Task: estimate the r2SCAN+rVV10 result for Zr2Sc10Mg5Te21Se3 (P3m1) (without spin polarization).
Answer: volume 30.9 Å³/atom

Q: What does r2SCAN+rVV10 give for InYS2 (P6_3/mmc)?
A: The volume is 25.2 Å³/atom.

Task: estimate the r2SCAN+rVV10 result for In3BiTe4 (I4/mmm).
Answer: volume 31.0 Å³/atom

Q: What does HSE give for LaWN3 (Pna21)?
A: The volume is 12.8 Å³/atom.

Task: estimate the r²SCAN result for GaFe (C2/m).
Answer: volume 13.0 Å³/atom
As measured, GaFe (R-3m) has a volume of 13.33 Å³/atom (diffraction).

Task: estimate the r²SCAN result for Mn3N (Pmma).
Answer: volume 12.2 Å³/atom

Q: What does r²SCAN give for Ti12Mo4N15 (I4/mmm)?
A: The volume is 9.8 Å³/atom.

Task: estimate the r2SCAN+U result for V3La2Sr6LiO16 (P-1).
Answer: volume 13.2 Å³/atom

Q: What does r²SCAN give for Rh (Cm)?
A: The volume is 14.3 Å³/atom.
In experiments on Rh (Fm-3m), the volume is 13.75 Å³/atom (diffraction).

Task: estimate the r²SCAN result for LiNbO3-type SnMgO3.
Answer: volume 11.1 Å³/atom

Task: estimate the r²SCAN result for Al2CuLi3O4F2 (R-3m).
Answer: volume 8.6 Å³/atom

Q: What does r²SCAN give for Ta2CaO4 (Pmm2)?
A: The volume is 12.5 Å³/atom.

Q: What does r2SCAN+rVV10 give for Cd4HgTeSe4 (I-4)?
A: The volume is 29.7 Å³/atom.

Task: estimate the r²SCAN result for Ta2RuO6 (P4_2/mnm).
Answer: volume 11.5 Å³/atom

Task: estimate the r²SCAN result for Hf3N4 (C2/m).
Answer: volume 13.1 Å³/atom
Measurements on Hf3N4 (I-43d) find a volume of 10.75 Å³/atom (diffraction).

Q: What does rev-vdW-DF2 give for Cu2SeBr (R3m)?
A: The volume is 21.8 Å³/atom.

Q: What does r2SCAN+U give for SrNiO3 (P63/mmc)?
A: The volume is 11.3 Å³/atom.

Task: estimate the HSE result for AlGaMo (Cmcm).
Answer: volume 15.0 Å³/atom

Task: estimate the r²SCAN result for Hf3MgBa4O11 (Pmmm).
Answer: volume 15.1 Å³/atom

Task: estimate the r2SCAN+U result for Ga2NiO4 (P2_1/m).
Answer: volume 10.2 Å³/atom

Task: estimate the r²SCAN result for Y6Ge4SiTe (Pmmn).
Answer: volume 24.3 Å³/atom

Task: estimate the r²SCAN result for WMoSi4 (P4/mmm).
Answer: volume 13.4 Å³/atom

Q: What does r2SCAN+D4 give for GeTaF9 (R-3)?
A: The volume is 13.0 Å³/atom.

Q: What does HSE give for NbKO3 (R3m)?
A: The volume is 29.4 Å³/atom.
When NbKO3 (P4mm) is measured, the volume is 12.98 Å³/atom (diffraction).